Calculated properties

| formula | symmetry | system | theory | remark | result | measured |
|---|---|---|---|---|---|---|
| InRhBr<sub>6</sub> | C2 | - | r²SCAN+rVV10 | doubtful: it includes the strain energy of another functional's geometry | energy of formation -1.01 eV/atom | - |
| TiTaCo<sub>2</sub>Al<sub>4</sub> | Pmm2 | Nb-for-Ta substitution, 1 in every 4 substituted | BEEF-vdW | - | density of states within about 0.4 eV of the Fermi level 0.567 states/eV per atom | - |
| CrTi<sub>2</sub>Ge<sub>2</sub> | P4/mbm | Zr-for-Ti substitution, 1 in every 12 substituted | r²SCAN | - | density of states within about 0.4 eV of the Fermi level 0.515 states/eV per atom | - |
| La<sub>8</sub>PdSn<sub>2</sub> | C2/m | - | GGA-PBEsol | - | bulk modulus 45 GPa | - |
| HfPt<sub>4</sub>Se<sub>10</sub> | P-3m1 | neutral missing Se atom (site 2 of 5), supercell size: 45 atoms | r²SCAN+D3(BJ) | - | mean outward shift of the defect site's first shell of neighbours -0.007 Å; largest shift of a host atom 0.133 Å | - |
| Y<sub>8</sub>PSe<sub>4</sub>S<sub>3</sub> | R-3m | neutral missing Se atom (site 2 of 2), vs. pure elements, 32 atoms/cell | GGA-PBEsol | - | defect formation energy 3.86 eV | - |
| Sr4CaS5 | I4/mmm | (100) surface, 4.2 Å film | HISS | doubtful: it includes the strain energy of another functional's geometry | surface energy 0.76 J/m2 | - |
| Zr6FeSn2 | P-62m | neutral Zr interstitial, 27-atom cell | r²SCAN | - | density of states within about 0.4 eV of the Fermi level 0.860 states/eV per atom | - |
| Cd5HgS2Se4 | P3 | - | optB86b-vdW | doubtful: it includes the strain energy of another functional's geometry | energy of formation -0.52 eV/atom | - |
| Fe<sub>2</sub>Co<sub>3</sub>PdPt | Cm | - | AM05 | - | density of states within about 0.4 eV of the Fermi level 1.106 states/eV per atom; spin polarisation near the Fermi level -51.21 %; largest spin moment on one atom 2.675 μB | - |
| ZrNi<sub>2</sub>Sn | P6<sub>3</sub>/mmc | - | LDA | doubtful: it includes the strain energy of another functional's geometry | energy of formation -0.50 eV/atom | - |
| anti-B-sesquioxide-type magnesium nitride | - | - | TASK | - | calculated band gap 3.06 eV | Mg3N2 (Ia-3): band gap 2.8 eV |
| CrFe<sub>2</sub>Ni<sub>5</sub> | I4/mmm | - | PET-OMat-S (machine-learned potential) | - | volume 11.2 Å³/atom | - |
| In<sub>4</sub>Ga<sub>3</sub>As<sub>2</sub>Sb<sub>5</sub> | P1 | neutral antisite Ga on the As sublattice (next to 1 Ga and 5 In), vs. pure elements, 28 atoms/cell | r²SCAN | - | defect formation energy 0.55 eV | - |
| Ba<sub>2</sub>SrAg<sub>2</sub> | P4/mbm | neutral missing Ag atom, supercell size: 30 atoms | GGA-PBEsol | - | density of states within about 0.4 eV of the Fermi level 0.803 states/eV per atom | - |
| Ca<sub>2</sub>Al<sub>2</sub>Se<sub>5</sub> | P-3m1 | P-for-Se substitution (6-fold site), 1 in every 20 substituted | DD-r²SCANH | doubtful: the k-mesh, or the interpolation on it, may be too coarse | calculated widest gap near the Fermi level 1.425 eV; net spin moment of the cell 0.000 μB; largest spin moment on one atom 0.000 μB | - |